DFT results

Compound; Space group; System; expt.; Functional; Remark; Result
Ag3In3Bi2; #6; at 6 GPa; -; DFT-PBEsol; -; average DOS within approximately ±0.2 eV of the Fermi level 0.359 states/eV per atom
MgY4ScFe2; #166; -; -; SevenNet-l3i5 (machine-learned potential); -; lowest Γ-point phonon frequency excluding acoustic modes (imaginary reported as negative) -35.53 cm⁻¹
YSi2NbO8; I-4; -2.4% biaxial strain in the (001) plane; -; DFT-PBE; -; V/N 10.0 Å^3/atom
InGaSe2; #160; at 6 GPa; -; r2SCAN+D3(BJ); -; relative change in volume ΔV/V0 -12.57 %
Pb2BiVO6; #123; -; Pb2BiVO6 (Pc): volume = 16.36 Å³/atom (diffraction); DFT-PBE; not the ground state; V/N 15.0 Å^3/atom
MgZnO2; #160; uniaxial strain ε = +1.2% along [11-20]; MgZnO2 (alloy, P63mc): band gap = 4.5 eV (film); DFT-PBEsol; -; calculated energy band gap 1.51 eV
HfZr3C2N2; Cm; -1.5% biaxial strain in the (100) plane; -; PET-MAD-S 1.6 (machine-learned potential); -; V/N 12.2 Å^3/atom
Zr3Hf2O10; I4/mmm; at 1.5 GPa; -; r2SCAN+rVV10; -; calculated energy band gap 3.88 eV
Cu2SSe; #156; uniaxial strain ε = -0.75% along [0001]; -; DFT-PBE; -; V/N 18.6 Å^3/atom
Sr2GaNbO6; P4/mmm; -; -; MACE-MPA-0 (machine-learned potential); -; lowest Γ-point phonon frequency excluding acoustic modes (imaginary reported as negative) -37.54 cm⁻¹
W2MoO9; #65; (001) biaxial strain, ε∥ = +2%, ε⊥ = 0; -; DFT-PBEsol; doubtful: the gap is so narrow that the bands may be inverted; hole conductivity effective mass (directional harmonic mean) 1.891 m_e
InGaAlN3; #8; uniaxial strain ε = -2.4% along [100]; -; DFT-PBE; -; V/N 12.5 Å^3/atom